DFT results

compound; space group; case; lab value; theory; remark; theoretical band gap [eV]
LaYO3; P3m1; (11-20) surface, 5.7 Å film; -; HSE06@PBE; -; 3.84
Al2ScYO6; R32, No. 155; -; -; HSE06; -; 5.76
alpha-alumina (10-11) surface; R-3c, No. 167; 6.0 Å thick layer; bulk Al2O3 (α (corundum), R-3c): band gap 9.0 eV (approximate value); PBE; -; 4.85
MnNaSb; P4/nmm, No. 129; -; -; PBEsol; not the ground state; 0.00
polar orthorhombic zirconia (100) surface; -; 10.5 Å thick layer; bulk ZrO2 (phase not stated): band gap 5.83 eV; HSE06@PBE; doubtful: the cells may differ in a second way, such as a distortion that only some of them made, so their differences needn't come from the stated change; 5.43
AlScLu2O6; R3, No. 146; -; -; HSE06; -; 6.48
ferroelectric lithium tantalate; R3c, No. 161; -; band gap 4.7 eV; HSE06@PBE; -; 5.64
Li2PtF6 (lithium hexafluoroplatinate(IV)); P42/mnm, No. 136; (001) surface plane, 9.2 Å thick layer; -; HSE06@PBE; -; 4.69
GaAs (gallium arsenide); -; -; band gap 1.4 eV (cubic, 298 K); PBE; -; 0.16
AuAsO3; C2/c, No. 15; -; -; r2SCAN+D3(BJ)-ATM; -; 1.70
NaNO2; Imm2; -; optical gap 3.22 eV (77 K, optical absorption onset); HSE06@PBE; -; 4.34
Ga2AlP3; Imm2; (100) surface, 3.9 Å film; -; HSE06@PBE; -; 2.79